crystal; symmetry; system; method; remark; result; measured
CrPt₂; Immm, orthorhombic; -; GGA-PBEsol; "not the ground state; doubtful"; mean atomic volume 13.7 A^3/atom; -
AsBa₂GaPd₆; R3̄m, rhombohedral; -; r2SCAN+rVV10; doubtful: the average over energy may be far from the value at the Fermi level itself, and can even change the other way; N(E) within ~0.2 eV of EF 0.294 states/eV per atom; -
C₂Hf₃Sn; P6₃/mmc, hexagonal; lattice fixed to that of Hf₃GaC₂; r²SCAN; -; N(E) within ~0.4 eV of EF 0.230 states/eV per atom; -
CoNi₂RuSi₈; R3̄m, rhombohedral; under an applied pressure of 6 GPa; r²SCAN; -; volumetric strain -3.005 %; -
lithium orthomolybdate; Fd3̄m, cubic; -; PET-OMAD-S (machine-learned potential); -; compression modulus 80 GPa; -
TaMnAu6; C2/m; -; HSE06; -; net magnetization 0.59 μB/atom; -
AgAl₄Ba₂Pd₃; P4̄m2, tetragonal; -; PET-OMAD-S (machine-learned potential); -; E_f -0.53 eV per atom; -
In₃N₇Sc₄; I4/mmm, tetragonal; +1% biaxial strain parallel to (001), zero out-of-plane strain; PET-MAD-S 1.6 (machine-learned potential); -; "strain-induced change in total energy 3.188 meV atom⁻¹; average in-plane normal stress (+ tensile, − compressive) 4.171 GPa"; -
C₂H₃P; Cmc2₁, orthorhombic; lattice fixed to that of C₂H₃As; HSE06+D3; -; "calculated lowest direct band-gap energy E_dir 4.785 eV; hole effective mass mh* harmonically averaged over directions 2.684 m_0"; -
Hf2Sn; P63/mmc; -; GGA-PBEsol; -; minimum optical phonon frequency ω_min at the Γ point (imaginary modes negative) 52.69 cm⁻¹; -
HKO₃Te; P1̄, triclinic; -; SCAN; -; calculated lowest direct band-gap energy E_dir 3.857 eV; -
ZrMn4In; F-43m; spins up-up-down-down; LDA; doubtful; "N(E) within ~0.2 eV of EF 1.546 states/eV per atom; largest on-site spin moment 0.000 μ_B; ΔE vs. the calculation with initially parallel spins -0.017 meV per Mn atom"; -
AsB₅N₄; Imm2, orthorhombic; -; PET-MAD-S 1.6 (machine-learned potential); -; E_f -0.63 eV per atom; -
CoCu₃Sc₄; P4/mmm, tetragonal; -; r2SCAN+rVV10; -; mean atomic volume 16.5 A^3/atom; -
antimony sesquioxide; P4̄2₁c, tetragonal; -; vdW-DF-cx; -; hole effective mass mh* harmonically averaged over directions 1.908 m_0; -
half-Heusler NiSbY; -; under biaxial strain of -0.8% in the (001) plane; r²SCAN; -; calculated lowest direct band-gap energy E_dir 1.307 eV; -
BaMg2LaFe; Imma; Imma order; LAK; -; N(E) within ~0.4 eV of EF 0.677 states/eV per atom; -
Mg2RuCu; P4/mmm; -; LDA; -; mean atomic volume 14.2 A^3/atom; -
Fe3Al2Si4; Cmcm; -; GGA-PBEsol; -; E_f -0.53 eV per atom; -
C₃S₂Ti₆; C2/m, monoclinic; under biaxial strain of -1% in the (100) plane; r²SCAN; -; "N(E) within ~0.4 eV of EF 0.486 states/eV per atom; strain-induced change in total energy 2.499 meV atom⁻¹; average in-plane normal stress (+ tensile, − compressive) -3.062 GPa"; -
PtSnSr; P2₁3, cubic; -; r²SCAN; -; N(E) within ~0.4 eV of EF 0.355 states/eV per atom; -
C₆VZr₅; C2/m, monoclinic; -2.25% biaxial strain parallel to (001), zero out-of-plane strain; r²SCAN; -; "N(E) within ~0.4 eV of EF 0.249 states/eV per atom; strain-induced change in total energy 24.37 meV atom⁻¹; average in-plane normal stress (+ tensile, − compressive) -14.57 GPa"; -
MgPbTe₄Zn₂; P3m1, trigonal; -; LDA; -; E_f -0.38 eV per atom; -
CoGaRuV; F4̄3m, cubic; -; HSE06; -; "N(E) within ~0.2 eV of EF 0.317 states/eV per atom; degree of spin polarisation around EF 99.91 %; largest on-site spin moment 1.604 μ_B"; -
Ag₂Br₆W; R3̄, rhombohedral; +1.5% biaxial strain parallel to (0001), zero out-of-plane strain; r2SCAN+rVV10; -; "mean nearest-neighbour distance 2.586 angstrom; shortest Br nearest-neighbour distance 2.525 angstrom; distance from Br to its farthest first-shell neighbor 2.981 angstrom"; -
Au₃Co₃CuIn₃; P3m1, trigonal; -; LDA; -; net magnetization 0.22 μB/atom; -
CaSnN2; Pmmn; on the lattice of CaTiN2; HSE06; -; calculated Eg 1.93 eV; unstrained CaSnN2 (R-3m): band gap 2.3 eV (UV-vis diffuse reflectance)
C₁₀H₉N₃; P1̄, triclinic; under an applied pressure of 1.5 GPa; HSE06+D3; -; mean atomic volume 9.0 A^3/atom; C10H9N3 (P-1) at ambient pressure: volume 10.40 Å³/atom (200 K, diffraction)
BaIrO₆Rh; P3̄1m, trigonal; -; HSE06; doubtful: a missing or small moment may come from starting with too little spin, or none; net magnetization 0.01 μB/atom; -
GaO₅SrTa; C2/c, monoclinic; +1.5% strain along the [010] axis, no transverse cell relaxation; GGA-PBEsol; -; me* 0.63 m_0; -
W3Si4C7; R3m; at 7.5 GPa; GGA-PBEsol; -; calculated Eg 0.00 eV; -
SSeSi; P2₁/c, monoclinic; uniaxially strained by -2% along [001]; HSE06+D3; -; mean atomic volume 25.9 A^3/atom; -